With PBEsol, we obtain for CuSnO3 in C2/m, No. 12 a volume of 12.2 Å³ per atom. With r2SCAN, we obtain for In2GaAlSb4 in Pmm2, No. 25 (uniaxially strained by -1.5% along [010]) a volume of 31.8 Å³ per atom. Calculations on NaMn4O8 in C2/m, No. 12 with PBE+U yield a magnetic moment of 1.00 μB per atom. With MACE-MPA-0 (machine-learned potential), we obtain for Ba2ScNbO6 in P4/mmm a formation energy of -3.17 eV per atom. Calculations on C14 Laves phase NbFe2 in P6_3/mmc, No. 194 (biaxially strained by +2% in the (0001) plane) with PBE (remark: doubtful) yield an energy relative to the unstrained cell of 10.11 meV/atom. Calculations on BaMnAu2 in P4/mmm, No. 123 with PBEsol yield a magnetic moment of 1.05 μB per atom. With r2SCAN, we obtain for Li3VO4 in Pnma a lattice constant a of 10.81 Å, a lattice constant b of 6.302 Å, a lattice constant c of 5.042 Å, a density of 2.626 g/cm³ and a mean distance to the nearest neighbour of 1.799 Å. When TiNi (P21/m) at ambient pressure is measured, the volume is 13.70 Å³/atom (diffraction). With PBE, we obtain for CsCl-type TiNi (P = 9 GPa) a volume of 13.0 Å³ per atom. With PBE, we obtain for Ga2AlN3 in Cm a lattice constant a of 11.73 Å, a lattice constant b of 3.187 Å, a lattice constant c of 7.568 Å, a density of 5.068 g/cm³, a mean distance to the nearest neighbour of 1.931 Å and a β of the conventional cell of 105.1 °. With WC, we obtain for Bi2O2S in I4/mmm, No. 139 (in the unit cell of Bi2O2Se) a calculated band gap of 0.71 eV. With PBE, we obtain for perovskite CdSnO3 an energy relative to the C2/m structure of -45.32 meV/atom. Calculations on MoSn2Se6 in R-3, No. 148 with LDA yield a volume of 23.6 Å³ per atom. With PET-MAD-S 1.6 (machine-learned potential), we obtain for CuScTe2 in R-3m, No. 166 a formation energy of -0.76 eV per atom. Calculations on Ti3Al5 in Pmmm, No. 47 (biaxially strained by +3% in the (001) plane) with PBE yield a density of states within about 0.2 eV of the Fermi level of 0.619 states/eV per atom, an energy relative to the unstrained cell of 16.94 meV/atom and a mean in-plane stress, positive in tension of 5.446 GPa. Calculations on 27R-SiC (uniaxial strain ∥ [1-100]: +1.5%, transverse dimensions constant) with Tersoff (force field) yield an energy relative to the unstrained cell of 3.471 meV/atom and a uniaxial stress, positive in tension of 7.099 GPa. In the lab, unstrained ScSe (Fm-3m) shows a volume of 20.09 Å³/atom (diffraction). Calculations on rock-salt ScSe in Fm-3m (+0.8% uniaxial strain along [111]) with PBE yield a volume of 20.6 Å³ per atom. With MACE-MPA-0 (machine-learned potential), we obtain for Co3NiSi8 in Cmmm, No. 65 (P = 15 GPa) a volume of 12.2 Å³ per atom. With PBE, we obtain for TaNbO5 in Pmm2, No. 25 a calculated band gap of 2.04 eV. With PET-OMAD-S (machine-learned potential), we obtain for HgZn3S4 in Pm, No. 6 (biaxially strained by +2% in the (010) plane) a volume of 21.1 Å³ per atom. With LDA, we obtain for HfCl4 in P2/c, No. 13 (uniaxial strain ∥ [001]: +1%, transverse dimensions constant) (remark: doubtful: the differences between the cells may be largely numerical noise or rounding) a hole mass (harmonic mean over directions) of 1.624 m_e. Calculations on In3GaSe4 in P3m1, No. 156 with PET-OMAD-S+D3(BJ) (machine-learned potential) yield a volume of 26.3 Å³ per atom. Calculations on Ge2SeTe in P4/mmm, No. 123 (P = 0.5 GPa) with r2SCAN (remark: without LO-TO splitting) yield a highest zone-center phonon of 91 cm⁻¹. In the lab, unstrained AlSb (zincblende, F-43m) shows a bulk modulus of 58.2 GPa. Calculations on B3 AlSb (in the unit cell of GaSb) with r²SCAN+D3(BJ) yield a bulk modulus of 64 GPa. Calculations on InGaY2N4 in P-42m, No. 111 (biaxially strained by +1.5% in the (100) plane) with SevenNet-0+D3(BJ) (machine-learned potential) yield a volume of 16.1 Å³ per atom.